Simulation summary

Formula & Symmetry & Case & Theory & Result & experiment \\
\hline
zinc diphosphide & Imm2, No. 44 & - & HSE06 & calculated band gap E$_{g}$ 0.00 eV & ZnP2 (β, monoclinic): band gap = 1.6 eV (single crystal, exciton series limit, exciton absorption series) \\
KY$_{18}$Cu$_{5}$Si$_{6}$S$_{42}$ & R3, No. 146 & - & r²SCANh & atomic volume 20.4 Å^3/atom & - \\
Nb3W5 & R-3m & (21-31) surface & r2SCAN & surface energy per unit area 3.43 J/m2 & - \\
Sc6Ir5Zn & Immm & - & r2SCAN & atomic volume 16.8 Å^3/atom & - \\
Bi7PtSb24S48 & P1 & - & HSE06 & calculated band gap E$_{g}$ 1.31 eV & - \\
(1 0 0)-oriented NdPtAl$_{3}$ surface & I4mm, No. 107 & - & r2SCAN & workfunction 4.13 eV & - \\
InAsS$_{3}$ & Cmc2$_{1}$, No. 36 & interstitial S & r²SCAN+rVV10, against HSE06's band edges & donor CTL below the CB minimum 1.12 eV; acceptor ionization energy 1.22 eV; ionization energy of the deepest defect level, measured from the nearer band edge 0.38 eV & - \\
TlBi$_{2}$Se$_{4}$ & R$\bar{3}$m, No. 166 & - & r²SCAN+rVV10 & magnetic moment 0.00 μB per atom & - \\
(1 1 0)-oriented MgCd$_{2}$ZnTe$_{4}$ surface & I$\bar{4}$, No. 82 & - & the study of adsorption in HSE06+D4 (starting from r²SCAN's structures) & E$_{ads}$ of CO (HSE06+D4) -0.50 eV & - \\
(01$\bar{1}$8)-oriented Ba$_{4}$O$_{3}$ surface & R$\bar{3}$m, No. 166 & - & r2SCAN & workfunction 2.48 eV & - \\
rutile-type rhodium dioxide & - & - & r2SCAN & D$_{calc}$ 7.18 g/cc; signed distance to the hull of all other phases (positive above) -206 meV atom⁻¹; E$_{coh}$ per atom 4.66 eV/atom; DOS at E$_{F}$ 0.44 per eV per atom & density = 7.2 g/cm³ (tetragonal, 298 K) \\
fresnoite-type Ba$_{2}$VSi$_{2}$O$_{8}$ & - & - & HSE06 & calculated band gap E$_{g}$ 4.13 eV & - \\
La7HoAg8O16 & P-1 & - & r²SCANh & atomic volume 18.9 Å^3/atom & - \\
Ba3SiS5 & Pnma & Al on Si's site & the study of a defect (r²SCAN+rVV10, against HSE06's band edges, with one trapped carrier's self-interaction removed) & defect formation enthalpy at mid-gap E$_{F}$ under the growth conditions most favourable to the defect -0.80 eV & - \\
stoiberite (Cu$_{5}$V$_{2}$O$_{10}$) & - & - & r²SCAN+U & atomic volume 11.7 Å^3/atom & volume = 11.50 Å³/atom (diffraction) \\
Ag$_{2}$BeSnS$_{4}$ & I$\bar{4}$, No. 82 & - & r2SCAN & atomic volume 21.2 Å^3/atom & - \\
RuAsTe & P21/c & - & r²SCAN+rVV10 & D$_{calc}$ 8.52 g/cc; signed distance to the hull of all other phases (positive above) -51 meV atom⁻¹; E$_{coh}$ per atom 4.58 eV/atom & density = 8.58 g/cm³ (arsenopyrite type, 298 K, X-ray density) \\
Ir$_{4}$Zn$_{3}$Si & I4/mmm, No. 139 & - & r2SCAN & magnetic moment 0.00 μB per atom & - \\
(0 1 0)-oriented Ti$_{7}$SiO$_{16}$ surface & Pc, No. 7 & - & r2SCAN & surface energy per unit area 1.82 J/m2 & - \\
Cs2Pd3S4 & Fmmm & - & r²SCAN+rVV10 & D$_{calc}$ 5.08 g/cc; signed distance to the hull of all other phases (positive above) -81 meV atom⁻¹; E$_{coh}$ per atom 3.92 eV/atom & Cs2Pd3S4 (C2/m): density = 5.07 g/cm³ (X-ray) \\
(20$\bar{2}$1)-oriented MgNi$_{6}$Si$_{4}$ surface & P$\bar{6}$m2, No. 187 & - & the study of adsorption in HSE06 (starting from r²SCAN's structures) & adsorption energy E$_{ads}$ of CO calculated with the HSE06 hybrid functional -1.736 eV & - \\
Zn4Ti5SnO16 & P1 & no spin & r²SCANh & calculated minimum direct band gap 3.87 eV; D$_{calc}$ 5.05 g/cc & - \\
(1 1 0)-oriented AcIr$_{2}$Zn$_{4}$ surface & P4$_{2}$/mnm, No. 136 & - & r2SCAN & surface energy per unit area 1.19 J/m2 & - \\
GaSiS3 & P-31m & - & G0W0@r²SCAN (with r²SCAN's spin-orbit coupling added) & smallest direct bandgap in single-shot GW (G₀W₀) with spin–orbit effects 3.01 eV; calculated energy difference between the lowest direct and fundamental quasiparticle gaps (G₀W₀ including spin–orbit coupling) 0.52 eV & - \\
Ti(CO3)2 & P21/c & (10-2) surface & r2SCAN & surface energy per unit area 0.60 J/m2 & - \\
epsilon-AuSn$_{2}$ & - & - & r2SCAN & specific surface energy of the easiest face in its most favourable termination 0.50 J/m2; work function Φ for the most stable facet and termination 4.35 eV & - \\
LiSc$_{4}$Pd$_{3}$Pt$_{24}$ & P4/mmm, No. 123 & spin polarisation off & r2SCAN & formation energy per atom -0.62 eV/atom & - \\
HfTeSe$_{4}$ & P2/m, No. 10 & - & the study of doping limits (r²SCAN+rVV10, against HSE06's band edges) & p-type doping limit above the VBM -0.22 eV & - \\
(1 1 0)-oriented Zr$_{4}$NbC$_{5}$ surface & I4/mmm, No. 139 & - & r2SCAN & workfunction 3.69 eV & - \\
Li$_{2}$In$_{2}$GeSe$_{6}$ & Cc, No. 9 & - & r²SCAN+rVV10 & formation energy per atom -0.82 eV/atom & - \\
(1 1 1)-oriented Ti$_{2}$BN surface & Cmcm, No. 63 & - & r2SCAN & workfunction 3.60 eV & - \\
LiSrB$_{3}$S$_{6}$ & Cc, No. 9 & - & r²SCAN+rVV10 & B$_{0}$ 29 GPa & - \\